1. ReRhPt (I4mm): DFT (r2SCAN) V/N 14.5 Å^3/atom
2. MnNiLi2O4 (P2/c, #13): r²SCAN+U V/N 8.6 Å^3/atom
3. Li2SO4 (P63/m): r²SCAN+rVV10 V/N 12.2 Å^3/atom [experimental value: Li2SO4 (P21/c): volume = 11.70 Å³/atom (diffraction)]
4. KTeO2F (Cm): DFT (r2SCAN) V/N 19.1 Å^3/atom
5. Cu4CaAs2 (R-3m, #166): DFT (r2SCAN) V/N 15.8 Å^3/atom
6. NaKC6Cl (R3m, #160): r²SCAN+rVV10 V/N 14.5 Å^3/atom
7. HgAu2Pd (P4/mmm, #123): DFT (r2SCAN) V/N 17.5 Å^3/atom
8. Ge2P2S6 (P21/c): r²SCAN+D4 V/N 22.7 Å^3/atom